DFT results

We ran PBE+D3(BJ) on Sr3Fe2O5Br2 (space group I4/mmm) (remark: not the ground state) and found that its lattice constant a is 3.917 Å, its lattice constant c is 25.61 Å, its density is 5.193 g/cm³, its mean distance to the nearest neighbour is 2.303 Å, its shortest distance from Sr to its first shell of neighbours is 2.531 Å and its longest distance from Sr to its first shell of neighbours is 2.866 Å. In experiments on it, a = 3.96, c = 25.425 Å (powder XRD).
We ran PET-OMat-S (machine-learned potential) on In2Al2GaP5 (space group C2, #5) and found that its bulk modulus is 72 GPa.
When ScFeRh (space group Imma) is calculated with DFT-PBE, the longest distance from Fe to its first shell of neighbours is 2.541 Å.
When zirconium chloride (ZrCl4) (space group P2/c, #13) ((001) in-plane biaxial strain of -3.6%, no out-of-plane cell relaxation) is calculated with PBE+D3(BJ), the lowest optical phonon at the zone centre (negative if imaginary) is 54.31 cm⁻¹, the mean electronic relative permittivity is 3.654 and the long-wavelength refractive index (mean over directions) is 1.912.
When PbLaAlO4 (space group I4mm, #107) is calculated with DFT-PBEsol, the lowest optical phonon at the zone centre (negative if imaginary) is 62.16 cm⁻¹, the mean electronic relative permittivity is 5.986, the long-wavelength refractive index (mean over directions) is 2.447 and the birefringence (extraordinary less ordinary index) is -0.093.
We ran DFT (LDA) on CrWFe2Ga4Ge4 (space group I-42m, #121) and found that its density is 8.648 g/cm³, its mean distance to the nearest neighbour is 2.479 Å, its lattice constant a is 5.559 Å, its lattice constant c is 11.40 Å and its mean distance from the Cr site to its 12 nearest neighbours is 2.603 Å.
We ran hybrid DFT (HSE06) on rock-salt NaBr (space group Fm-3m) and found that its calculated smallest direct gap is 5.302 eV. Experimentally, it has a band gap of 7.5 eV (rock-salt, approximate).
When CoPtAl2 (space group Fm-3m, #225) is calculated with DFT-PBEsol, the density of states within about 0.2 eV of the Fermi level is 0.380 states/eV per atom, the mean Fermi velocity is 5.431 10⁵ m/s, the spin polarisation near the Fermi level is -6.28 % and the largest spin moment on one atom is 0.941 μB.
We ran GW (G0W0 from PBE) on wurtzite ZnSe (space group P63mc) (+3% biaxial strain in the (0001) plane) and found that its calculated smallest direct gap is 2.157 eV. As measured, unstrained ZnSe (hexagonal, P63mc) has a band gap of 2.79 eV.
When VMoSiN (space group R3m, #160) (pressure: 1.5 GPa) is calculated with SevenNet-0 (machine-learned potential) (remark: doubtful: it relaxed to a cell whose proportions differ from the given one's by over 8%), the volume is 11.7 Å³/atom.
We ran DFT (r2SCAN) on Ru3O4 (space group Fd-3m, #227) and found that its density of states within about 0.4 eV of the Fermi level is 0.948 states/eV per atom, its spin polarisation near the Fermi level is -26.90 % and its largest spin moment on one atom is 1.363 μB.
We ran DFT (LDA) on lithium metaniobate (LiNbO3) (space group C2/m, #12) and found that its formation energy is -2.89 eV/atom. Experimentally, LiNbO3 (hexagonal, R3c) has a formation enthalpy of -1365.2 kJ/mol (298 K).
We ran PW91 on galena (lead monosulfide) (space group Fm-3m, #225) (ε_[110] = +3%, uniaxial) and found that its energy relative to the unstrained cell is 4.552 meV/atom and its uniaxial stress, positive in tension is 1.845 GPa.
When La4Y2O9 (space group C2/m, #12) (under biaxial strain of -1.5% in the (001) plane) is calculated with DFT (r2SCAN), the longest distance from La to its first shell of neighbours is 2.829 Å and the strain normal to the (001) plane is 0.807 %.
We ran DFT-PBE on Tm2CrC2 (space group Pnma, #62) and found that its formation energy is -0.34 eV/atom.
We ran DFT (LDA) on SnSiGe2 (space group P63mc, #186) (under biaxial strain of -0.8% in the (0001) plane) and found that its density of states within about 0.2 eV of the Fermi level is 0.055 states/eV per atom.
We ran CHGNet 0.3.0+D3(BJ) (machine-learned potential) on CdI2-type magnesium diiodide ((0001) in-plane biaxial strain of +2.4%, no out-of-plane cell relaxation) and found that its lowest optical phonon at the zone centre (negative if imaginary) is 44.43 cm⁻¹.
When CdSc2S4 (space group I-4, #82) is calculated with PET-OMAD-S+D3(BJ) (machine-learned potential), the volume is 24.2 Å³/atom.
When Sr3HfTi2O9 (space group P4/mmm, #123) (pressure: 7.5 GPa) is calculated with HSEsol, the calculated smallest direct gap is 3.613 eV.
When Pb4SSeTe2 (space group Pmm2) is calculated with DFT-PBE, the lattice constant a is 4.465 Å, the lattice constant b is 6.385 Å, the lattice constant c is 8.993 Å, the density is 7.740 g/cm³ and the mean distance to the nearest neighbour is 3.086 Å.
We ran SCAN on silicon(IV) oxide (SiO2) (space group I41/amd, #141) and found that its electron effective mass is 0.42 m_e. Experimentally, SiO2 (amorphous) has an electron mass of 0.5 m_e (film, tunnelling effective mass, thermally grown thin oxide, Fowler-Nordheim tunnelling).
We ran DFT-PBE on open-framework elemental silicon (Si24) ([010] axis strained by -3.6%, remaining dimensions unchanged) and found that its calculated band gap is 0.30 eV. Experiment gives unstrained Si (Si24, orthorhombic, Cmcm) a band gap of 1.3 eV (direct, approximate value).
When RuCoGeSi (space group Pmn21, #31) is calculated with DFT-PBEsol, the formation energy is -0.41 eV/atom.
We ran WC on calcite-type scandium orthoborate (space group R-3c, #167) and found that its calculated smallest direct gap is 4.271 eV.
When CoCu3 (space group Pmmm) is calculated with DFT-PBE, the density of states within about 0.2 eV of the Fermi level is 0.859 states/eV per atom, the mean Fermi velocity is 2.940 10⁵ m/s, the spin polarisation near the Fermi level is -64.68 % and the largest spin moment on one atom is 1.614 μB.
When Mg6SSe5 (space group Cm, #8) is calculated with DFT-PBE, the hole mass (harmonic mean over directions) is 0.603 m_e.
We ran PET-OMAD-S (machine-learned potential) on Ti3PtAl4 (space group Pm, #6) and found that its lowest optical phonon at the zone centre (negative if imaginary) is 100.2 cm⁻¹.
When Sc2InN3 (space group P4/mmm, #123) (ε_[001] = +3%, uniaxial) is calculated with DFT-PBEsol, the lattice constant a is 3.175 Å, the lattice constant c is 14.09 Å, the density is 5.769 g/cm³, the mean distance to the nearest neighbour is 2.242 Å, the shortest distance from N to its first shell of neighbours is 2.232 Å and the longest distance from N to its first shell of neighbours is 2.420 Å.
We ran PW91 on tetragonal hafnium(IV) oxide (under biaxial strain of -3% in the (001) plane) and found that its volume is 10.8 Å³/atom. In the lab, unstrained HfO2 (P21/c) shows a volume of 11.53 Å³/atom (diffraction).
When Ca2Y2CSb2 (space group P-6m2, #187) (fixed Ca2Y2CAs2 cell) is calculated with DFT-PBE, the calculated band gap is 0.00 eV.
When Mn2Pt3Ni3 (space group P4mm, #99) (ε_[100] = +1%, uniaxial) is calculated with DFT-PBEsol, the density of states within about 0.2 eV of the Fermi level is 1.010 states/eV per atom, the spin polarisation near the Fermi level is 17.18 %, the largest spin moment on one atom is 3.421 μB, the energy relative to the unstrained cell is 0.766 meV/atom and the uniaxial stress, positive in tension is 1.810 GPa.
When hexagonal close-packed elemental magnesium (under biaxial strain of -3.6% in the (11-20) plane) is calculated with DFT-PBEsol, the strain normal to the (11-20) plane is 3.944 %.